First-principles data

formula & symmetry & case & observed & theory & remark & result \\
\hline
tetragonal Ge2SiN4 & I-42d & - & - & PBE+D3(BJ) & - & computed largest eigenvalue gap in the neighborhood of the Fermi level 2.654 eV; computed gap between the highest occupied and lowest unoccupied levels 2.654 eV \\
Li2NbBiO6 & R3 & neutral Bi-on-Nb antisite, 40-atom cell, from the pure elements & - & DFT-PBE & - & formation enthalpy 6.57 eV \\
tetragonal EuRh2As2 & I4/mmm & - & - & SevenNet-l3i5 (machine-learned potential) & - & formation energy per atom -0.84 eV atom⁻¹ \\
beta-tin-type InSb(100) surface & - & 14.5 Å thick film & InSb (zincblende, F-43m): work function = 4.8 eV (300 K) & DFT-PBEsol & - & E_vac − EF 4.33 eV \\
θ-Al2O3 & C2/m & (001) surface, 21.9 Å film & Al2O3 (amorphous): electron affinity = 3 eV & r2SCAN+D4 & - & electron affinity χ 3.28 eV \\
orthorhombic GaAl2P3 & Imm2 & - & - & GFN1-xTB (tight binding) & - & average volume per atom 21.7 Å^3/atom \\
trigonal HfTiVN3 & P3m1 & - & - & r2SCAN+rVV10 & doubtful: it includes the strain energy of another functional's geometry & formation energy per atom -1.70 eV atom⁻¹ \\
NbWS3Se & P3m1 & neutral H interstitial, 24-atom cell & - & PBE+D3(BJ) & - & average DOS within approximately ±0.4 eV of the Fermi level 0.289 states/eV per atom \\
trigonal NbSiC2(11-20) surface & P3m1 & 6.4 Å thick film & - & DFT-PBE & - & E_vac − EF 3.97 eV \\
tetragonal FeCo2Ni3(110) surface & P4mm & 3.5 Å thick film & - & DFT-PBEsol & - & E_vac − EF 4.84 eV \\
monoclinic ordered FeS0.5Te0.5 & P21/m & two-dimensional structure, 1-layer slab & - & DFT (LDA) & - & average DOS within approximately ±0.2 eV of the Fermi level 0.743 states/eV per atom; spin polarization around the Fermi energy 3.26 %; max. atomic spin moment ms 1.496 μB \\
AlGaB2P4 & P-42m & - & - & DFT-PBEsol & doubtful & average high-frequency dielectric constant 11.00 \\
4H-ZnS & P63mc & - & a = 3.82, c = 12.48 Å (4H) & DFT-r2SCAN & - & a 3.808 Å; lattice constant c 12.47 Å \\
stishovite (SiO2) & P42/mnm & (001) surface, 12.1 Å film & SiO2 (phase not stated): mean surface energy = 0.2577 J/m² (powder, filler surface in air, sum of dispersion and polar components, gravimetric wetting measurement) & PET-OMat-S (machine-learned potential) & - & surface energy 2.54 J m⁻² \\
stannite CuZn2GaS4 & - & - & - & DFT-PBE & - & formation energy per atom -0.70 eV atom⁻¹ \\
B2 RuAl & Pm-3m & Si substituting for Al, 1 in 16 & - & DFT (LDA) & - & average DOS within approximately ±0.4 eV of the Fermi level 0.676 states/eV per atom \\
orthorhombic ordered Sn0.5Si0.5Ge2Pb & Amm2 & - & - & DFT-PBE & - & formation energy per atom 0.19 eV atom⁻¹ \\
rhombohedral ordered LiTa0.5Nb0.5O3 & R3 & - & - & DFT (LDA) & - & computed largest eigenvalue gap in the neighborhood of the Fermi level 3.527 eV; computed gap between the highest occupied and lowest unoccupied levels 3.527 eV \\
orthorhombic ordered In0.2Ga0.6Al0.2Sb & Imm2 & neutral aluminum antisite on the antimony site (site 5 of 5), 30-atom supercell, elemental reference states & - & PET-MAD-S 1.6 (machine-learned potential) & - & formation enthalpy 1.69 eV \\
hexagonal BN & P-6m2 & two-dimensional structure, 2-layer stack & - & MS2 & - & hole effective mass (harmonic mean over directions) 1.434 m₀ \\
B2 IrAl & Pm-3m & - & a = 2.983 Å (powder), density = 13.709 g/cm³ (X-ray) & DFT-PBEsol & - & a 2.989 Å; crystal density 13.62 g/cm³; mean NN distance 2.589 Å; shortest interatomic contact 2.589 Å \\
tetragonal IrCoAl4 & P4/mmm & neutral iridium monovacancy, 24-atom supercell, elemental reference states & - & DFT-r2SCAN & doubtful: it includes the strain energy of another functional's geometry & formation enthalpy 3.47 eV \\
beta-AlGaO3 & C2/m & - & - & DFT-PBE & - & CBM effective mass 0.31 m₀ \\
rhombohedral Li2BiAsO6 & R3 & neutral bismuth self-interstitial, 40-atom simulation cell & - & HSE06@PBE & - & computed largest eigenvalue gap in the neighborhood of the Fermi level 2.115 eV; computed gap between the highest occupied and lowest unoccupied levels 1.082 eV; net spin magnetic moment per cell 1 μB; max. atomic spin moment ms 0.147 μB \\
bcc In(001) surface & - & 11.4 Å thick film & In (tetragonal, I4/mmm): work function = 4.12 eV & DFT-PBE & - & E_vac − EF 3.79 eV \\
rhombohedral TiVO3 & R3c & - & - & DFT-PBE & - & total magnetic moment per atom 0.32 μB/atom \\
trigonal MgAl2Si2(11-20) surface & P-3m1 & 6.1 Å thick film & - & DFT (LDA) & - & computed band gap 0.00 eV \\
B11 ZrAg & - & - & - & rev-vdW-DF2 & doubtful: it includes the strain energy of another functional's geometry & formation energy per atom -0.15 eV atom⁻¹ \\
HgGeBr3Cl3 & - & two-dimensional structure & - & DFT-r2SCAN & doubtful & electron affinity χ 5.01 eV \\
tetragonal ordered Cs0.5Rb0.5Cl & P4/mmm & selenium at the chlorine position, 1/16 substitution & - & PW91 & - & computed largest eigenvalue gap in the neighborhood of the Fermi level 3.809 eV; computed gap between the highest occupied and lowest unoccupied levels 0.168 eV \\
tetragonal BaTiGe & P4/nmm & at a (001) biaxial strain of -1.6% & - & DFT-r2SCAN & - & average DOS within approximately ±0.4 eV of the Fermi level 1.054 states/eV per atom \\
monoclinic ordered GeTe0.5S0.5 & Pm & - & - & DFT-PBE & - & average volume per atom 26.4 Å^3/atom \\